DFT results

HSE06@PBE predicts that W2SSe3 [P2/m] (+2% biaxial strain in the (001) plane) has a calculated lowest direct bandgap of 1.731 eV.
HSE predicts that YAlO3 [R32] (-1.2% uniaxial strain along [1-100]) has a calculated lowest direct bandgap of 6.146 eV.
HSE06+D3(BJ) gives SnGe2SiO8 [Imm2, #44] a calculated lowest direct bandgap of 3.643 eV.
mBJ predicts that SnGeSeTe [Pmc21, #26] (+2% (100) biaxial strain) has a calculated lowest direct bandgap of 1.077 eV.
r2SCAN+D3(BJ) predicts that 14H-silicon carbide has a calculated lowest direct bandgap of 3.340 eV. In the lab, SiC (cubic, F-43m) shows a smallest direct gap of 6.0 eV (300 K).
mBJ predicts that Sn2Ge2SSe3 [Pm, #6] (+2.4% uniaxial deformation along [100], cell otherwise fixed) has a calculated lowest direct bandgap of 1.269 eV.
GW (G0W0 from LDA) predicts that h-boron nitride has a calculated lowest direct bandgap of 4.945 eV. In experiments on BN (hexagonal (layered), P63/mmc), the smallest direct gap is 6.42 eV (film, 300 K, photocurrent excitation spectroscopy).
HSE06@PBE gives Bi4Sb2Te9 [C2/m] a calculated lowest direct bandgap of 0.392 eV.
GGA-PBE gives β-lithium nitride a calculated lowest direct bandgap of 2.213 eV.
optB88-vdW gives wurtzite SiGe [P63mc, #186] a calculated lowest direct bandgap of 0.535 eV.
GW (G0W0 from PBE) gives antifluorite K2O [Fm-3m] (+1.6% uniaxial strain along [111]) a calculated lowest direct bandgap of 3.745 eV.
HSE06@PBE gives Ge3SiO8 [C2/m, #12] ([001] axis strained uniaxially by -1.6%) a calculated lowest direct bandgap of 4.355 eV.
r2SCAN+rVV10 predicts that antimony telluride [R-3m, #166] (-1.5% (0001) biaxial strain) has a calculated lowest direct bandgap of 0.377 eV.
GGA-PBE predicts that Ca2PbSnO6 [Pmm2, #25] (remark: doubtful) has a calculated lowest direct bandgap of 0.744 eV.
GGA-PBEsol predicts that elpasolite cesium silver indium chloride (+2% uniaxial deformation along [111], cell otherwise fixed) has a calculated lowest direct bandgap of 0.815 eV.
GGA-PBE predicts that SrAl2HfO6 [Imm2, #44] (fixed BaAl2HfO6 cell) has a calculated lowest direct bandgap of 4.032 eV.